B2 CoFe
functional: DFT (PBE)
bulk modulus: 190 GPa
experiment: bulk modulus 188 GPa (300 K)

gallium(III) antimonide
functional: PET-MAD-S 1.6+D3(BJ) (machine-learned potential)
bulk modulus: 51 GPa
experiment: bulk modulus 56.9 GPa (zincblende, elastic constants)

TaNbN2 (#174)
functional: PET-OMAD-S (machine-learned potential)
bulk modulus: 280 GPa

Zr2S3Se (P-3m1)
functional: MACE-MPA-0+D3(BJ) (machine-learned potential)
bulk modulus: 41 GPa

Ca3TiO5 (#140)
functional: MACE-MPA-0 (machine-learned potential)
bulk modulus: 88 GPa

YScN2 (#8)
functional: PET-OMat-S (machine-learned potential)
bulk modulus: 168 GPa

CdZnSe2 (P3m1)
functional: SevenNet-l3i5+D3(BJ) (machine-learned potential)
bulk modulus: 54 GPa

BeCd2Te3 (#156)
functional: DFT (PBEsol)
bulk modulus: 45 GPa

GaAlBi2 (#115)
functional: DFT-LDA
bulk modulus: 46 GPa

gallium monoarsenide (#194)
functional: DFT (PBEsol)
bulk modulus: 83 GPa
experiment: GaAs (cubic, F-43m): bulk modulus 75 GPa

RuCoNiSi6 (#44)
functional: PET-OMat-S (machine-learned potential)
bulk modulus: 163 GPa

LuIn2GaO6 (#146)
functional: DFT (PBE)
bulk modulus: 153 GPa